Calculated properties

DFT-r2SCAN run on monoclinic cesium sodium zinc sulfide (CsNaZnS₂) (space group C2/c, No. 15), [100] axis strained uniaxially by +1.5% finished: volume per atom = 26.3 Å³ per atom
SevenNet-0 (machine-learned potential) run on tetragonal yttrium rhodium indium germanide (YRh₂InGe) (space group P4/nmm, No. 129) finished: G_Hill = 10.64 GPa, Young's modulus (Voigt–Reuss–Hill average) = 31.03 GPa, elastic stiffness coefficient c11 = 130.6 GPa, elastic stiffness coefficient c12 = 117.3 GPa, elastic stiffness coefficient c13 = 113.1 GPa, elastic stiffness coefficient c33 = 185.2 GPa
DFT-HSE06 run on monoclinic hafnium molybdenum tin sulfide (HfMo₂SnS₈) (space group P2/m, No. 10), at 4 GPa finished: mean density of states in a window of roughly ±0.4 eV centred on E_F = 0.170 states/eV per atom
DFT-PBEsol run on MgLa2Li3Al4 (space group P-4m2) (remark: without LO-TO splitting) finished: highest optical phonon frequency at Γ = 441 1/cm
LAK run on orthorhombic intermetallic RuNiAu₅Al (space group Pmm2, No. 25) finished: mean density of states in a window of roughly ±0.2 eV centred on E_F = 0.790 states/eV per atom
DFT-HSE06 run on cubic barium ruthenium iron oxide (Ba₂RuFeO₆) (space group Fm3̄m, No. 225), [111] axis strained uniaxially by +1.5% finished: maximum site-projected spin moment = 4.172 μ_B
r2SCAN+D3(BJ) run on trigonal AuGaSTe (space group P3m1, No. 156) finished: calculated electronic band gap = 0.00 eV
DFT-r2SCAN run on Pb2BeSTe2 (space group I4/mmm) finished: ΔE_f = -0.27 eV/atom
DD-RSH-CAM run on wolframite InNbO₄, ε_biax = +2% in the (001) plane finished: calculated electronic band gap = 5.70 eV
optB88-vdW run on InGaMgO4 (space group R3m), -0.8% biaxial strain in the (0001) plane (remark: doubtful) finished: hole effective mass (harmonic mean over directions) = 2.828 mₑ
revTPSS run on monoclinic In₂Ga₂GeO₈ (space group C2/m, No. 12) finished: average electron effective mass = 0.23 mₑ
MACE-MPA-0+D3(BJ) (machine-learned potential) run on orthorhombic CH₄N₂S (space group Pmc2₁, No. 26), at 1 GPa finished: volume per atom = 10.1 Å³ per atom
HSE06+D3 run on C14H12N2O4 (space group P-1), +1.6% biaxial strain in the (001) plane (remark: doubtful: the cell may not be fully relaxed) finished: calculated lowest direct band-gap energy E_dir = 4.212 eV
DFT-HSE06 run on rhombohedral BeZn₅S₄Te₂ (space group R3, No. 146) finished: ρ = 4.606 g/cm^3, mean nearest-neighbour (NN) spacing = 2.345 Å, cell parameter a = 6.815 Å, cell length c = 19.34 Å, average nearest-neighbor distance at the 4-coordinate Be site = 2.229 Å
SG4 run on tetragonal intermetallic HfTa₃V₄ (space group P4/mmm, No. 123), using the HfTa₃Mo₄ cell parameters finished: calculated electronic band gap = 0.00 eV
DFT-PBEsol run on rhombohedral intermetallic Y₃Pd₂Al₇ (space group R3̄m, No. 166), [0001] axis strained uniaxially by +2% finished: volume per atom = 18.7 Å³ per atom
rVV10 run on triclinic C₁₀H₁₂As₂ (space group P1̄, No. 2) (remark: doubtful: two programs disagree under rVV10) finished: average electron effective mass = 5.09 mₑ
DFT (LDA) run on tetragonal magnesium manganese selenide (MgMnSe₂) (space group P4̄m2, No. 115), at 1.5 GPa finished: total magnetic moment per atom = 1.25 μ_B/atom
r2SCAN+rVV10 run on triclinic C₆H₁₀Cl₄N₄Pt (space group P1̄, No. 2) finished: volume per atom = 12.1 Å³ per atom [measured: volume = 12.77 Å³/atom (293 K, diffraction)]
PBEsol+DMFT run on cubic vanadium titanium oxide (V₂Ti₂O₇) (space group Fd3̄m, No. 227), using the Al₂Ti₂O₇ cell parameters finished: largest persistent d-electron local moment in the paramagnet = 1.999 μ_B, maximum short-time (τ = 0) d-shell moment = 2.182 μ_B
DFT-PBEsol run on NbSn2S6 (space group C2/m) finished: mean density of states in a window of roughly ±0.2 eV centred on E_F = 0.221 states/eV per atom
GLLB-SC run on monoclinic C₇H₃IN₄ (space group P2₁, No. 4), at 4.5 GPa finished: hole effective mass (harmonic mean over directions) = 0.968 mₑ
GFN1-xTB (tight binding) run on Ag9Li (space group Pmmm) finished: G_Hill = 18.92 GPa, Young's modulus (Voigt–Reuss–Hill average) = 52.63 GPa, Poisson's ratio (Hill) = 0.391, aggregate compressional wave velocity V_P = 3.480 km/s, aggregate shear-wave velocity V_S = 1.474 km/s, Debye temperature from elastic wave velocities = 187.1 K
EV93 run on cubic perovskite TlMnCl₃ (remark: doubtful) finished: average electron effective mass = 2.55 mₑ
PET-MAD-S 1.6 (machine-learned potential) run on tetragonal Ga₅P₂As₃ (space group I4̄m2, No. 119) finished: volume per atom = 21.7 Å³ per atom
r2SCAN+rVV10 run on monoclinic BiAs₂InSe₂Te₄ (space group Pm, No. 6) (remark: doubtful: the gap is so narrow that the bands may be inverted) finished: average electron effective mass = 0.22 mₑ
MACE-MPA-0 (machine-learned potential) run on orthorhombic barium lutetium oxide (Ba₂Lu₂O₅) (space group Ima2, No. 46), (100) in-plane biaxial strain of +1.5%, no out-of-plane cell relaxation finished: strain energy per atom = 5.112 meV/atom, average of the two in-plane principal stresses (tension taken as positive) = 2.904 GPa
RS-DDH run on orthorhombic Cd₂Mg₃S₃Se₂ (space group Imm2, No. 44), ε_biax = +1.6% in the (010) plane finished: calculated electronic band gap = 3.29 eV
PBEsol0 run on orthorhombic C₂N₂S (space group Cmce, No. 64) finished: calculated electronic band gap = 5.86 eV
DFT (LDA) run on hexagonal Hf₄GaGeSi₂ (space group P6̄m2, No. 187) finished: volume per atom = 18.8 Å³ per atom
PET-OMAD-S (machine-learned potential) run on tetragonal scandium titanium niobium germanide (Sc₂TiNbGe₂) (space group P4̄m2, No. 115), ε_biax = -3% in the (001) plane finished: strain energy per atom = 19.38 meV/atom, average of the two in-plane principal stresses (tension taken as positive) = -6.009 GPa
DFT-PBEsol run on tetragonal potassium tin lead bromide (K₄SnPb₃Br₁₂) (space group I4/m, No. 87) finished: ΔE_f = -1.33 eV/atom